Simulation summary

ordered GaTe0.25Se0.25S0.5 (space group Cm) was studied in SCAN+rVV10, where its calculated band gap equals 1.23 eV. Within optB88-vdW, Pt2Hf3SSe9 (space group P3m1) (-0.5% uniaxial strain parallel to [1-100]) is found to have a calculated band gap of 0.29 eV. Within BLYP, B5N2P2As (space group I-4m2) (under 5 GPa) is found to have a calculated band gap of 0.62 eV. Y3Sc2InN6 (space group C2/m) was studied in DFT-HSE06, where its calculated band gap equals 1.67 eV. AlGa2As3 (space group P3m1) (under 2 GPa) was studied in DFT-HSE06, where its calculated band gap equals 1.86 eV. Within DFT-PBEsol, Mn2OsSi (space group F-43m) (remark: not the ground state) is found to have a calculated band gap of 0.00 eV. Within DFT (LDA), Zn2Ni3Y (space group Cmmm) is found to have a calculated band gap of 0.00 eV. NbP (space group R3m) (fixed ZrP cell) was studied in DFT-r2SCAN, where its calculated band gap equals 0.00 eV. In the lab, unstrained NbP (non-centrosymmetric tetragonal, I41md) shows a band gap of 0 eV (metallic, no gap). Within DFT-HSE06, PdSb2 (space group Pnnm) (+1.2% uniaxial strain parallel to [010]) is found to have a calculated band gap of 0.00 eV. When unstrained PdSb2 (Pa-3) is measured, the band gap is 0 eV (a metal, no gap). Within DFT-HSE06, BAlAs2 (space group Pmm2) (+1.5% (001) biaxial strain) is found to have a calculated band gap of 0.80 eV. Within DFT-HSE06, Ba2F5 (space group Ibam) is found to have a calculated band gap of 0.00 eV. Li2RbSb (space group R-3m) was studied in DFT-r2SCAN, where its calculated band gap equals 0.95 eV.